DFT results

When NbCd<sub>3</sub> in Pm-3m, no. 221 is calculated with GGA-PBE, the V/N is 19.8 Å³ per atom. When it is measured, the volume is 18.72 Å³/atom (diffraction).